Calculated properties

Compound  Space group  measured  Functional  Remark  Result
alpha-magnesium hydride  -  density 1.45 g/cm³, cohesive energy 658.3 kJ/mol, or 2.274 eV per atom (enthalpy of atomisation at 298 K)  DFT-r2SCAN  -  ρ_calc 1.45 g/cm³; formation energy with respect to competing phases -265 meV atom⁻¹; cohesive energy (E_coh) 2.39 eV per atom
GeP₂ (germanium diphosphide)  P4̄2₁m  -  DFT-r2SCAN  -  magnetic moment per atom 0.00 μ_B/atom
ordered NaBeAs₀.₅P₀.₅  Pmma  -  HSEsol  -  magnetic moment per atom 0.00 μ_B/atom
1144-type CsSrFe₄As₄  -  -  r2SCAN+rVV10  -  ρ_calc 5.72 g/cm³; formation energy with respect to competing phases 8 meV atom⁻¹; cohesive energy (E_coh) 3.97 eV per atom; electronic DOS g(E_F) 0.56 per eV per atom
MnNbI6  C2  -  r2SCAN+U+rVV10  -  calculated direct gap E_g^dir 0.24 eV
Na₃Ni₁₀O₂₀  P2/m  -  r2SCAN+rVV10  -  modulus of rigidity (G) 44 GPa; Young's modulus 110 GPa
SiB₂O₅  I4̄  -  DFT-PBE  -  ρ_calc 1.07 g/cm³; formation energy with respect to competing phases 23 meV atom⁻¹; cohesive energy (E_coh) 6.59 eV per atom
Be₂PN₃  Cmc2₁  -  DFT-HSE06  -  calculated energy band gap 5.15 eV
CuC₄N₃  C2/c  -  r2SCAN+rVV10  -  enthalpy of formation 0.49 eV per atom
Eu(PF6)Cl  P63/mmc  -  r2SCAN+U, with Eu²⁺ and U = 5 eV  -  r2SCAN+U band gap including 4f electrons 4.28 eV
MnCrSbO₆  P4̄2₁m  -  DFT-r2SCAN  the magnetic order is undecided  magnetic moment per atom 0.00 μ_B/atom
SiO₂ (silica)  I4/mcm  SiO2 (P42/mnm): optical gap 8.75 eV (single crystal, 290 K, optical absorption threshold)  DFT-HSE06  -  calculated direct gap E_g^dir 7.39 eV